Within hybrid DFT (HSE06), NiPb15S32 in C2 is found to have a formation energy per atom of -0.31 eV/atom. Substitutional Ag on the Cd site in Al2CdSiP4 in Pc was studied in r²SCAN+rVV10, against HSE06's band edges, where its silver acceptor depth relative to the valence band edge equals 0.23 eV and its deepest defect level measured from the nearest band edge equals 0.23 eV. IrSnBr5 in P2_1 was studied in hybrid DFT (HSE06), where its theoretical bandgap energy equals 2.93 eV. Within r²SCAN+rVV10, ZrLa2S5 in Pnma is found to have an incompressibility of 85 GPa. ThMn12-type YFe12 in I4/mmm was studied in DFT (r2SCAN), where its formation energy per atom equals 0.03 eV/atom. Within DFT (r2SCAN), the GaTaBa2As4 (211) surface in I-4 (remark: may be polar) is found to have a surface energy γ of 0.49 J/m². Within DFT (r2SCAN), the Pd3LaSi (110) surface in Imma is found to have a surface energy γ of 1.22 J/m². Within DFT (r2SCAN), Nb2Pt3 in I4/mmm is found to have a formation energy per atom of -0.34 eV/atom. Within DFT (r2SCAN), Zr2GaC in P63/mmc is found to have a cell volume per atom of 17.0 A^3/atom. Within DFT (r2SCAN), ReLiN2 in P6_3/mmc is found to have a formation energy per atom of -0.67 eV/atom. Mg6GeTe8 in P-42m was studied in r²SCAN+rVV10, where its theoretical bandgap energy equals 1.25 eV. Within r²SCAN+rVV10, AlNaSiTeSe2S in P1 is found to have a formation energy per atom of -0.86 eV/atom. Within DFT (r2SCAN), A15 Fe in Pm-3n is found to have a modulus of elasticity in shear of 72 GPa and an elastic modulus (E) of 189 GPa. When Fe (Im-3m) is measured, the shear modulus is 82 GPa (polycrystal, electrolytic) and the Young's modulus is 197 GPa (refined iron). Within DFT (r2SCAN), the Sn5Ni4CoZr3Sc2 (31-2) surface in C2 is found to have a surface energy γ of 1.79 J/m². Within DFT (r2SCAN), HfMgCa3Si3O12 in Ia-3 is found to have an incompressibility of 143 GPa. the Cu2K4Te2S (11-1) surface in C2/c was studied in DFT (r2SCAN), where its ionization potential equals 3.54 eV. AlZn2AgS4 in I-42m was studied in hybrid DFT (HSE06), where its formation energy per atom equals -0.93 eV/atom. Within DFT (r2SCAN), Ba7Ir2O12 in R32 is found to have a maximum local magnetic moment of 0.81 μB, a spontaneous magnetization of 0.00 T and an energy of the lowest non-ferromagnetic order relative to the ferromagnetic state of -3 meV per magnetic atom. Within DFT (r2SCAN), the Ca4GeSi (100) surface in P2_1/m (remark: on (100), N next to Ca, H to Ca and Si) is found to have a dissociation barrier of adsorbed NH3 (r2SCAN) of 0.63 eV and a DFT-r2SCAN transition-state energy for bond cleavage in NH3 of -0.21 eV. Within DFT (r2SCAN), the Ni3Mg10O16 (110) surface in Pmmn (no spin) is found to have a surface energy γ of 1.19 J/m². Within r²SCAN+rVV10, the w-InN (10-10) surface is found to have a surface energy γ of 1.64 J/m². RbYHf2O6 in P-31m was studied in hybrid DFT (HSE06), where its theoretical bandgap energy equals 6.17 eV. Within hybrid DFT (HSE06), NaMgAl3N4 in P-1 is found to have a net magnetic moment μ of 0.00 μB/atom. Ruddlesden-Popper TiSr2O4 was studied in hybrid DFT (HSE06), where its theoretical direct band gap equals 3.71 eV and its theoretical Eg (with SOC) equals 3.52 eV. Experimentally, it has a band gap of 3.33 eV (Ruddlesden-Popper n=1 layered perovskite, tetragonal, powder, UV-Vis diffuse reflectance). Th3As5S in Pmmn was studied in DFT (r2SCAN), where its modulus of elasticity in shear equals 54 GPa and its elastic modulus (E) equals 137 GPa. Within r²SCAN+U+rVV10, the MoB2O6 (100) surface in Pbcm is found to have an ionization potential of 8.21 eV. Within DFT (r2SCAN), the Ga4Mn (411) surface in Im-3m is found to have a work function φ of 4.19 eV. Within an estimate of Ce³⁺'s light (r²SCAN+U ΔSCF and a learned potential's force constants), CaHfP2O8 in Pnma is found to have a predicted Stokes shift ΔS of the Ce³⁺ activator of 0.33 eV and an estimated FWHM of each of the two Ce³⁺ emission bands at 300 K of 237 meV. Zr3Sc4RbN8 in R-3m was studied in DFT (r2SCAN), where its theoretical bandgap energy equals 0.00 eV. Within DFT (r2SCAN), GdBiV5O18P in P1 (remark: the magnetic order is undecided) is found to have a maximum local magnetic moment of 6.88 μB, a spontaneous magnetization of 0.22 T and an energy of the lowest non-ferromagnetic order relative to the ferromagnetic state of 0.0 meV per magnetic atom. Within r²SCAN+rVV10, V8Al6NiMgO32 in R3 is found to have a ρ_calc of 3.42 g cm⁻³, an E_hull (compound itself excluded from the hull) of 128 meV atom⁻¹ and a cohesive energy (E_coh) of 5.94 eV/atom. Within a learned potential, on a structure that the potential relaxed and DFT didn't, Ni6NbTa in P-6m2 is found to have a MLIP-relaxed volume (no DFT relaxation) of 12.07 A^3/atom, a ΔEf with both energy and relaxation from an ML potential instead of DFT of -0.299 eV/atom and an energy relative to competing phases from a machine-learning potential, on a geometry optimized with the potential but not with DFT of 12 meV atom⁻¹.